Within r²SCAN, a Se_P center (next to 4 Ga) in Ga6AlP2As5 (R3m, rhombohedral) (16.7% Se) is found to have an a-axis length of 3.991 Å, a c-axis length of 67.99 Å, an average bond length at the dopant site (4 nearest neighbors) of 2.570 Å and a volume change per atom of 1.379 %.
Within PBEsol, the (11-20) face of CuZnS2 (P3m1, trigonal) (7.3 Å film) is found to have a work function Φ of 5.86 eV.
The (11-20) surface of CoPd (R-3m) (4.0 Å film) was studied in CHGNet 0.3.0 (machine-learned potential), where its surface energy per unit area equals 1.40 J/m^2.
A sheet of InTe (P63/mmc) (1 layer) was studied in r²SCAN, where its ionization potential equals 5.71 eV.
Within r²SCAN, an As_Si center (site 3 of 3) in Ti3Ta2Si3 (Ama2, orthorhombic) (1 in 12) is found to have a substitutional energy of 0.01 eV.
Within PBEsol, the (110) surface of Li3Au (Fm-3m) (13.2 Å film) is found to have a surface energy per unit area of 0.69 J/m^2.
A two-dimensional (2D) nanosheet of boron phosphide (P63/mmc, hexagonal) (2 layers) was studied in PBE, where its electron affinity χ equals 4.65 eV.
Within r²SCAN, the (001) face of MnP-type chromium phosphide (11.8 Å film) (remark: doubtful) is found to have a DOS near EF (about ±0.2 eV) of 0.957 states/eV per atom.
A two-dimensional (2D) nanosheet of HfSSe (P21/m, monoclinic) (2 layers) was studied in r2SCAN+D3(BJ), where its ionization potential equals 6.16 eV.
A two-dimensional (2D) nanosheet of beta-hafnium nitride iodide (3 layers) was studied in PBE, where its ionization potential equals 4.75 eV.
Within HSEsol, the (11-20) face of AlBN2 (P3m1, trigonal) (5.7 Å film) is found to have a theoretical bandgap of 3.58 eV.
zirconium disilicide (Fddd, orthorhombic) was studied in PBE, where its DOS near EF (about ±0.4 eV) equals 0.352 states/eV per atom.
The (001) surface of NiBi2 (C2/m) (10.9 Å film) was studied in PBEsol, where its DOS near EF (about ±0.2 eV) equals 0.518 states/eV per atom.
Measurements on Y2O3 (Ia-3) find an electron affinity of 1.84 eV. Within PBEsol, the (001) face of yttrium oxide (P-421c, tetragonal) (11.7 Å film) is found to have an electron affinity χ of 1.65 eV.
Cl substituting for S (5-fold site) in LiScTaS4 (P2/m) (12.5% Cl) was studied in PBEsol, where its average bond length at the dopant site (5 nearest neighbors) equals 2.900 Å and its volume change per atom equals 9.434 %.
A V_Be (q = 0) center in alpha-quartz beryllium fluoride (P3121, trigonal) (27-atom cell, Be-rich) was studied in r2SCAN+rVV10, where its formation enthalpy equals 12.86 eV.
The (001) face of Ba2CuO3 (Immm, orthorhombic) (6.5 Å film) was studied in r²SCAN (remark: doubtful), where its DOS near EF (about ±0.2 eV) equals 0.112 states/eV per atom.
An Ag_Pt center in stumpflite (PtSb) (1 in 16) was studied in PBE, where its DOS near EF (about ±0.4 eV) equals 0.491 states/eV per atom.
Within PW91, a Zn_Cu center (site 1 of 2) in CaCu2SnSe4 (I-4, tetragonal) (1 in 8) (remark: doubtful: it includes the strain energy of another functional's geometry) is found to have a substitutional energy of -0.60 eV.
LaFePtSi2 (I-4m2) was studied in PBE, where its theoretical bandgap equals 0.00 eV.
In experiments on GaSe (P63/mmc), the band gap is 3.0 eV (film, doped, 2 layers, 77 K, scanning tunnelling spectroscopy). A two-dimensional (2D) nanosheet of 2H beta-gallium selenide (2 layers) was studied in HSE06@PBE, where its theoretical bandgap equals 2.26 eV.
The (001) surface of CaC2 (Cmcm) (11.9 Å film) was studied in PBEsol (remark: doubtful: it includes the strain energy of another functional's geometry), where its surface energy per unit area equals 1.31 J/m^2.
Within PBE+D3, an In_Li center in LiB4Ge (Pmmm, orthorhombic) (1 in 4) is found to have a DOS near EF (about ±0.4 eV) of 0.247 states/eV per atom.
Within LDA, the (100) face of Mo2Ga5 (P4/mbm, tetragonal) (13.7 Å film) is found to have a work function Φ of 4.79 eV.